Calculated properties

According to DFT-PBEsol, rock-salt LaSb (+0.5% biaxial strain in the (001) plane) (remark: doubtful) has an electronic DOS in a window of about ±0.2 eV centered on the Fermi energy of 0.170 states/eV per atom.
According to r2SCAN+D3(BJ)-ATM, cubic KF [Fm-3m] (-2% uniaxial strain along [001]) has a theoretical minimum direct band gap of 7.032 eV. In the lab, unstrained KF (rocksalt, Fm-3m) shows a band gap of 10.9 eV (80 K, direct, Γ15(3/2)-Γ1 interband threshold, optical absorption).
At the DFT (LDA) level, w-AlN (-0.5% biaxial strain in the (0001) plane) shows an atomic volume of 10 Å3/atom. In experiments on unstrained AlN (P63mc), the volume is 10.43 Å³/atom (diffraction).
According to DFT-PBEsol, α-WSi2 (-1.2% uniaxial strain along [110]) has an atomic volume of 13 Å3/atom. Experimentally, unstrained WSi2 (I4/mmm) has a volume of 13.48 Å³/atom (diffraction).
According to DFT-PBE, ferroelectric LiNbO3 [R3c] (remark: doubtful) has an electron effective mass m* of 1.12 m₀.
At the DFT (r2SCAN) level, fcc Pt shows an atomic volume of 15 Å3/atom. Experimentally, it has a volume of 15.09 Å³/atom (diffraction).
According to DFT (r2SCAN), Ga4Al4P3As5 [Pm] has a theoretical minimum direct band gap of 1.485 eV.
According to MACE-MPA-0 (machine-learned potential), cubic ordered AlSb0.75P0.25 [P-43m] (on the lattice of Ga4Sb3P) has a longitudinal wave speed cL in a polycrystal of 4.986 km/s, a speed of sound (shear waves, polycrystal) of 2.737 km/s and a θD from the mean sound velocity of 301.8 K.
At the optB88-vdW level, hexagonal VZrS2Te2 [P-6m2] shows an E_form of -0.8 eV per atom.
According to hybrid DFT (HSE06), a sheet of BiVBr6 (+3% uniaxial strain along a shortest lattice vector, other dimensions held) has an E_vac − E_CBM of 5.1 eV.
At the HSE06@PBE level, Zn2SSe [P3m1] shows a theoretical minimum direct band gap of 2.614 eV.
According to DFT (r2SCAN), In3GaN4 [Pm] (+2% biaxial strain in the (001) plane) has a strain energy of 8.661 meV per atom and a mean in-plane stress σ∥ (positive = tensile) of 4.918 GPa.